DFT results

The (11-20) surface plane of ordered In0.2Ga0.8P [R3m] (5.9 Å slab) was studied in DFT (PBEsol), where its electron affinity equals 5.0 eV.

Within DFT (PBEsol), the (100) surface plane of ordered Zr0.5Ti0.5O2 [C2/m] (18.2 Å slab) is found to have an electron affinity of 3.8 eV.

The (11-20) surface plane of Ga3SbAs2 [P3m1] (4.2 Å slab) was studied in DFT (PBE), where its electron affinity equals 3.8 eV.

Within HSE06@PBE, the (11-20) surface plane of MgPbSe2 [R-3m] (8.1 Å slab) is found to have an electron affinity of 3.2 eV.

A free-standing 2D crystal of rhombohedral bismuth selenide (2 layers thick) was studied in PBEsol+D3(BJ), where its electron affinity equals 5.0 eV.

The (110) surface plane of ordered Sc0.6Al0.4N [I4/mmm] (8.7 Å slab) was studied in optB88-vdW, where its electron affinity equals 2.7 eV.

Within PBE+D3(BJ), a (11-20) film of Al4C2Si (about 7 Å thick (on the ordered crystal's own axes), with Sn for the outermost Si) is found to have an electron affinity of 4.1 eV.

The (111) surface plane of diamond cubic silicon (6.3 Å thick hydrogen-passivated film) was studied in DFT (PBEsol), where its electron affinity equals 3.6 eV.

A free-standing 2D crystal of PtSn2S4Se2 was studied in RPBE, where its electron affinity equals 4.7 eV.

Within vdW-DF-C09, the (110) surface plane of zincblende gallium phosphide [F-43m] (9.6 Å slab) is found to have an electron affinity of 4.3 eV. As measured, the (110) surface of GaP (F-43m) has an electron affinity of 3.74 eV ((110) face, photoemission ionisation energy less the band gap).

A free-standing 2D crystal of MoW2S3Se3 [Cm] (layer number N = 1) was studied in HSE06@PBE (remark: doubtful), where its electron affinity equals 3.2 eV.

The (11-20) surface plane of ordered CdS0.6Se0.4 [R3m] (8.4 Å slab) was studied in DFT (PBE), where its electron affinity equals 4.2 eV.

Within DFT (LDA), the (001) surface plane of monoclinic hafnium oxide (10.5 Å slab) is found to have an electron affinity of 3.5 eV. When HfO2 (phase not stated) is measured, the electron affinity is 2.7 eV.

Within DFT (LDA), a free-standing 2D crystal of cadmium chloride [R-3m] (5 layers thick) is found to have an electron affinity of 4.8 eV.

Within DFT (PBE), the (11-20) surface plane of cesium oxide [R-3m] (8.5 Å slab) is found to have an electron affinity of 1.4 eV. As measured, Cs2O (R-3m) has an electron affinity of 0.6 eV.

The (11-20) surface plane of ordered Cd0.5Hg0.5Se0.25Te0.75 [R3m] (4.6 Å slab) was studied in DFT (PBE), where its electron affinity equals 3.8 eV.